First-principles data

PET-MAD-S 1.6 (machine-learned potential) run on vanadium phosphide [#225] (remark: without LO-TO splitting) finished: maximum zone-center phonon frequency (no LO-TO splitting) = 308 cm-1
PBEsol+D3(BJ) run on RbAgS [#129] (remark: without LO-TO splitting) finished: maximum zone-center phonon frequency (no LO-TO splitting) = 243 cm-1
vdW-DF-cx run on MgZnSe2 [#156], +1.6% biaxial strain in the (0001) plane (remark: without LO-TO splitting) finished: maximum zone-center phonon frequency (no LO-TO splitting) = 291 cm-1
PET-OMat-S (machine-learned potential) run on TaVAsP [#44] (remark: without LO-TO splitting) finished: maximum zone-center phonon frequency (no LO-TO splitting) = 375 cm-1
PET-OMat-S (machine-learned potential) run on WMoO6 [#123] (remark: without LO-TO splitting) finished: maximum zone-center phonon frequency (no LO-TO splitting) = 910 cm-1
PBE+D3(BJ) run on zirconium ditelluride [#164], +3% biaxial strain in the (0001) plane, other dimensions held (remark: without LO-TO splitting) finished: maximum zone-center phonon frequency (no LO-TO splitting) = 210 cm-1
MACE-MPA-0+D3(BJ) (machine-learned potential) run on CdI2-type tin diselenide, -2.25% uniaxial strain along [0001], other dimensions held (remark: without LO-TO splitting) finished: maximum zone-center phonon frequency (no LO-TO splitting) = 212 cm-1
PET-OMat-S (machine-learned potential) run on Hg2ZnS2Se [P3m1], -2% uniaxial strain along [1-100] (remark: without LO-TO splitting) finished: maximum zone-center phonon frequency (no LO-TO splitting) = 273 cm-1
DFT-PBEsol run on alumina [#160], +0.75% biaxial strain in the (0001) plane (remark: without LO-TO splitting) finished: maximum zone-center phonon frequency (no LO-TO splitting) = 809 cm-1; vs measured: unstrained Al2O3 (corundum, R-3c): highest zone-centre phonon = 751 cm⁻¹ (ceramic, Raman backscattering)
DFT-PBE run on ε-iron monosilicide, at 4 GPa (remark: without LO-TO splitting) finished: maximum zone-center phonon frequency (no LO-TO splitting) = 478 cm-1; vs measured: FeSi (cubic B20, P213) at ambient pressure: highest zone-centre phonon = 454 cm⁻¹ (single crystal, 4 K, far-infrared reflectivity)
DFT (LDA) run on Pb3ZrTi2O9 [#8] (remark: without LO-TO splitting) finished: maximum zone-center phonon frequency (no LO-TO splitting) = 823 cm-1
DFT-PBE run on orthorhombic tridymite (silica) [#20], +0.8% uniaxial strain along [100] (remark: without LO-TO splitting) finished: maximum zone-center phonon frequency (no LO-TO splitting) = 1215 cm-1; vs measured: unstrained SiO2 (rutile (stishovite), P42/mnm): highest zone-centre phonon = 967 cm⁻¹ (Raman scattering)